Computed values

- AlGaP2 (No. 115), under 1.5 GPa: GFN1-xTB (tight binding) (remark: without LO-TO splitting) top zone-centre optical mode 386 cm⁻¹
- PtRu (No. 123), biaxially strained by -0.8% in the (001) plane: WC (remark: without LO-TO splitting) top zone-centre optical mode 213 cm⁻¹
- MoSe2, sheet: SevenNet-l3i5 (machine-learned potential) (remark: without LO-TO splitting) top zone-centre optical mode 338 cm⁻¹
- ScCu3In2O6 (C2/m): MACE-MPA-0 (machine-learned potential) (remark: without LO-TO splitting) top zone-centre optical mode 632 cm⁻¹
- lutetium tantalate (No. 65): PBEsol (remark: without LO-TO splitting) top zone-centre optical mode 815 cm⁻¹
- SSeW (No. 164), shear strain of +3% between the [1-100] and [11-20] directions: PBE+D3(BJ) (remark: without LO-TO splitting) top zone-centre optical mode 421 cm⁻¹; vs observed: SSeW (Janus 2H-type monolayer, P3m1): highest zone-centre phonon = 423 cm⁻¹ (monolayer, 10 K, Raman)
- titanium monosilicide (No. 65), biaxially strained by +1.6% in the (010) plane: PBEsol (remark: without LO-TO splitting) top zone-centre optical mode 350 cm⁻¹
- bismuth monotelluride (No. 225): RPBE (remark: without LO-TO splitting) top zone-centre optical mode 84 cm⁻¹; vs observed: BiTe (P-3m1): highest zone-centre phonon = 128 cm⁻¹ (film, Raman at room temperature)
- BSb2Sc (No. 51): LDA (remark: without LO-TO splitting) top zone-centre optical mode 635 cm⁻¹
- cubic perovskite potassium zinc fluoride, [001] axis strained uniaxially by -0.8%: r²SCAN (remark: without LO-TO splitting) top zone-centre optical mode 446 cm⁻¹; vs observed: unstrained KZnF3 (Pm-3m): highest zone-centre phonon = 408.1 cm⁻¹ (single crystal, infrared reflectivity at room temperature)
- BiGeSbTe4 (No. 119): PET-MAD-S 1.6 (machine-learned potential) (remark: without LO-TO splitting) top zone-centre optical mode 119 cm⁻¹
- InN2Sc (No. 166), biaxially strained by -3.6% in the (0001) plane: optB88-vdW (remark: without LO-TO splitting) top zone-centre optical mode 615 cm⁻¹
- GaIn3Se3Te (No. 156): PET-OMat-S+D3(BJ) (machine-learned potential) (remark: without LO-TO splitting) top zone-centre optical mode 250 cm⁻¹
- GaN3Sc2 (No. 164): PBE (remark: without LO-TO splitting) top zone-centre optical mode 632 cm⁻¹
- hexagonal WC (P-6m2), -1.5% biaxial strain in the (0001) plane: PBE (remark: without LO-TO splitting) top zone-centre optical mode 629 cm⁻¹
- Ta2W3 (No. 12): EAM (force field) (remark: without LO-TO splitting) top zone-centre optical mode 202 cm⁻¹